DFT results

crystal & space group & case & lab value & theory & remark & result \\
\hline
In₂Al₅Ga₃Sb₁₀ & Pm & - & - & PBE+D3(BJ) & doubtful: the gap is so narrow that the bands may be inverted & hole effective mass (harmonic mean over directions) 0.104 m0 \\
MgCdZn2S4 & P3m1 & - & - & DFT-PBEsol & - & hole effective mass (harmonic mean over directions) 0.508 m0; shear modulus (VRH average) 23.50 GPa; Young's modulus E in the Hill approximation 63.15 GPa; elastic stiffness coefficient c11 98.98 GPa; elastic stiffness coefficient c12 52.78 GPa \\
B₁₂P₆As₃BiSb₂ & Pm & - & - & DFT-r2SCAN & - & hole effective mass (harmonic mean over directions) 0.257 m0; mixing energy relative to B₄P₂AsSb and B₄P₂AsBi in the Pmm2 structure 0.665 meV per atom \\
ordered TlSe₀.₅S₀.₅ & Ima2 & - & - & DFT-r2SCAN & - & hole effective mass (harmonic mean over directions) 0.517 m0; mixing energy relative to TlSe and TlS in the I4/mcm structure 4.081 meV per atom \\
Ga2ScInO6 & P1 & - & - & DFT-PBEsol & - & hole effective mass (harmonic mean over directions) 4.091 m0; shear modulus (VRH average) 38.56 GPa; Young's modulus E in the Hill approximation 105.5 GPa; maximum phonon frequency at Γ (simulation cell) 716.2 1/cm \\
2H β-gallium monoselenide & - & ultrathin sheet, layer count 1 & - & PBE+D3(BJ) & - & hole effective mass (harmonic mean over directions) 3.045 m0 \\
GaB3N3As & Cm & - & - & DFT-r2SCAN & - & hole effective mass (harmonic mean over directions) 0.365 m0 \\
MnBi₂Te₄ & R3̄m & - & ordered moment 4.04 μB (for Mn, 10 K, neutron powder diffraction) & PBE+D3(BJ) & - & hole effective mass (harmonic mean over directions) 0.078 m0; maximum local spin moment 4.170 μ_B \\
ZrGeSi₄N₈ & F4̄3m & - & - & DFT-PBE & - & hole effective mass (harmonic mean over directions) 1.639 m0 \\
CdHg₃I₃Br₅ & Pmm2 & - & - & PBE+D3(BJ) & doubtful & hole effective mass (harmonic mean over directions) 0.665 m0 \\
ordered KI₀.₇₅Cl₀.₂₅ & Pm3̄m & - & - & DFT-PBEsol & - & hole effective mass (harmonic mean over directions) 1.035 m0; shear modulus (VRH average) 6.66 GPa; Young's modulus E in the Hill approximation 17.06 GPa; maximum phonon frequency at Γ (simulation cell) 126.0 1/cm; Hill-averaged Poisson ratio 0.281; longitudinal sound speed in the polycrystalline material 2.733 km/s \\
WS2 & P63/mmc & sheet, 2 layers & - & GLLB-SC & - & hole effective mass (harmonic mean over directions) 0.878 m0 \\
Sc₂YInO₆ & R3 & - & - & DFT (LDA) & doubtful & hole effective mass (harmonic mean over directions) 2.638 m0 \\
Pb₄Hf₂ZrSnO₁₂ & Amm2 & - & - & DFT-PBEsol & doubtful & hole effective mass (harmonic mean over directions) 0.606 m0 \\
CrOCl (chromium(III) oxide chloride) & Pmmn & - & - & rVV10 & - & hole effective mass (harmonic mean over directions) 0.956 m0; maximum local spin moment 2.399 μ_B \\
Hf₂SiGeO₈ & Immm & - & - & DFT-PBE & - & hole effective mass (harmonic mean over directions) 1.700 m0; shear modulus (VRH average) 112.9 GPa; Young's modulus E in the Hill approximation 289.8 GPa; maximum phonon frequency at Γ (simulation cell) 802.8 1/cm; mixing energy relative to HfGeO₄ and HfSiO₄ in the Cmmm structure 0.465 meV per atom; Hill-averaged Poisson ratio 0.283 \\
SnO2 & P63mc & sheet, 1 layer & - & DFT (LDA) & - & hole effective mass (harmonic mean over directions) 3.418 m0 \\
zinc-blende cadmium(II) selenide & F4̄3m & - & CdSe (F-43m): Young's modulus 53 GPa (film, on GaSb (211)B substrate, nanoindentation); CdSe (P63mc): hole mass 0.6 m_e (density-of-states), shear modulus 15.29 GPa (polycrystal, 295 K, from pulse-echo speeds of sound) & DFT-PBEsol & - & hole effective mass (harmonic mean over directions) 0.124 m0; shear modulus (VRH average) 15.36 GPa; Young's modulus E in the Hill approximation 41.99 GPa; elastic stiffness coefficient c11 64.08 GPa; elastic stiffness coefficient c12 46.56 GPa; elastic stiffness coefficient c44 22.37 GPa \\
WTeS & C2/m & ultrathin sheet, 2 monolayers & - & vdW-DF2 & - & hole effective mass (harmonic mean over directions) 1.253 m0 \\
Sn3GeS4Se4 & P3m1 & sheet, 1 layer & - & GLLB-SC & - & hole effective mass (harmonic mean over directions) 0.384 m0 \\
CsRb3F4 & Pm-3m & - & - & DFT-r2SCAN & doubtful & hole effective mass (harmonic mean over directions) 1.690 m0 \\
Ca₄BiSbO & Cmcm & - & - & rSCAN & - & hole effective mass (harmonic mean over directions) 0.255 m0 \\
SnGe₅C₆ & P31m & - & - & DFT-PBEsol & - & hole effective mass (harmonic mean over directions) 0.439 m0; shear modulus (VRH average) 138.9 GPa; Young's modulus E in the Hill approximation 329.9 GPa; maximum phonon frequency at Γ (simulation cell) 749.9 1/cm; mixing energy relative to SnC and GeC in the P63mc structure 20.54 meV per atom; Hill-averaged Poisson ratio 0.187 \\
ScInGa₂Al₄O₁₂ & P1 & - & - & revPBE & - & hole effective mass (harmonic mean over directions) 3.617 m0 \\